Simulation summary

| crystal | symmetry | experiment | functional | result |
|---|---|---|---|---|
| Ni3PdP2 | P-62m | - | r2SCAN | K_0 197 GPa |
| ramsdellite MnO2 | Pnma | MnO2 (P42/mnm): ordered moment 2.34 μB (for Mn) | r²SCAN+U | largest site-resolved magnetic moment 2.59 μB; saturation magnetisation μ_0M_s 0.00 T; magnetic energy difference ΔE = E_other − E_FM (lowest-energy other order) -25 meV per magnetic atom |
| CoGeNS2 | Pmn21 | - | r²SCAN+rVV10 | cell volume per atom 15 Å^3/atom |
| Ni3AuS4 | R-3m | - | r2SCAN | largest site-resolved magnetic moment 1.12 μB; saturation magnetisation μ_0M_s 0.10 T; absolute value of the spin polarization at E_F 74 % |